rocksalt CaSe by HSE06 => calculated E_gap 2.94 eV; vs experimental value: band gap 3.85 eV (NaCl type, single crystal, 2 K, indirect, X conduction band to Γ valence band)
cubic SrF2 [Fm-3m] by HSE06@PBE => calculated E_gap 9.10 eV
ordered Cd0.5Zn0.5O [P-4m2, #115] by HSE06 => calculated E_gap 1.45 eV
cubic ZnSe, +2% biaxial strain in the (111) plane by LAK => calculated E_gap 1.89 eV; vs experimental value: ZnSe (F-43m): band gap 2.7 eV (p-type)
Au2S [Pn-3m, #224], at 2 GPa by PBEsol => calculated E_gap 1.83 eV
LiBaAs [P-6m2] by HSE06@PBE => calculated E_gap 1.24 eV
CsCl-type RhIn [Pm-3m] by r2SCAN+SOC => calculated E_gap 0.00 eV
AlBPSb [P3m1, #156] by rSCAN => calculated E_gap 0.89 eV
rutile MgF2 [P4_2/mnm, #136], at 2 GPa by PBE => calculated E_gap 6.69 eV; vs experimental value: MgF2 (P42/mnm) at ambient pressure: optical gap 11.8 eV (single crystal, approximate one-photon absorption edge)
ε-Ti2N [P42/mnm], +2.4% uniaxial strain along [110] by PBEsol => calculated E_gap 0.00 eV
fcc Li, +2.4% biaxial strain in the (110) plane by r2SCAN => calculated E_gap 0.00 eV; vs experimental value: unstrained Li (bcc, Im-3m): band gap 0 eV (a metal, no gap)
GaBP2 [P3m1] by GW (G0W0 from PBE) => calculated E_gap 0.99 eV
MgAl2O4 spinel, -4.5% biaxial strain in the (001) plane by PBE0@PBE => calculated E_gap 8.14 eV
KF [Fm-3m, #225] by GW (G0W0 from PBE) => calculated E_gap 9.81 eV; vs experimental value: band gap 11.0 eV (NaCl structure, approximate value)
C15 SrPd2 by r2SCAN+SOC => calculated E_gap 0.00 eV
wurtzite BeO [P6_3mc, #186], -1.5% biaxial strain in the (0001) plane by HSE06@PBE => calculated E_gap 9.76 eV; vs experimental value: unstrained BeO (wurtzite, P63mc): band gap 10.6 eV
ZnGeN2 [R-3m], +1.2% biaxial strain in the (0001) plane by HSE06@PBE => calculated E_gap 1.72 eV; vs experimental value: unstrained ZnGeN2 (Pna21): band gap 3.2 eV (powder, diffuse reflectance at room temperature)
ordered Sc0.5In0.5N [R-3m, #166] by r2SCAN => calculated E_gap 2.32 eV
BN [Fmm2, #42], +1.5% biaxial strain in the (010) plane by HSE06@PBE => calculated E_gap 4.53 eV; vs experimental value: unstrained BN (h-BN, P63/mmc): band gap 6.1 eV
tetragonal PbTiO3 [P4mm], +2.4% biaxial strain in the (001) plane, other dimensions held by HSE06 => calculated E_gap 3.01 eV
ScBr3 [Pm-3m, #221] by r2SCAN => calculated E_gap 2.28 eV; vs experimental value: ScBr3 (R-3): optical gap 3.5 eV (p to d band edge, approximate, optical absorption)
CaCuO2 [P4/mmm, #123], +1% biaxial strain in the (100) plane by PBEsol => calculated E_gap 0.00 eV; vs experimental value: unstrained CaCuO2 (P4/mmm): band gap 1.5 eV
HfSnSe4 [I-4, #82], on the lattice of HfSnS4 by HSE06@PBE => calculated E_gap 1.58 eV
Cs2PtI6 [Fm-3m, #225] by HSE06 => calculated E_gap 1.35 eV; vs experimental value: optical gap 1.3 eV (powder, UV-vis-NIR with integrating sphere)
NaNCO [R3m] by PBE0@PBE => calculated E_gap 6.71 eV
MgGeSe3 [R-3, #148] by PBEsol => calculated E_gap 0.00 eV
AgCd [Pm-3m] by LDA => calculated E_gap 0.00 eV; vs experimental value: band gap 0 eV (metallic, no gap)
CaSnF6 [Fm-3m, #225] by HSE06@PBE => calculated E_gap 8.04 eV
cubic CaF2, -1% biaxial strain in the (001) plane by PBE+D3(BJ) => calculated E_gap 7.28 eV; vs experimental value: unstrained CaF2 (Fm-3m): band gap 12.0 eV (approximate value)
rocksalt RbI [Fm-3m, #225] by HSEsol => calculated E_gap 4.82 eV; vs experimental value: band gap 6.3 eV (NaCl structure)
fcc Cu by PBEsol+SOC => calculated E_gap 0.00 eV; vs experimental value: band gap 0 eV (a metal, no gap)
HfZrSi2O8 [I-4m2, #119] by PBEsol => calculated E_gap 4.78 eV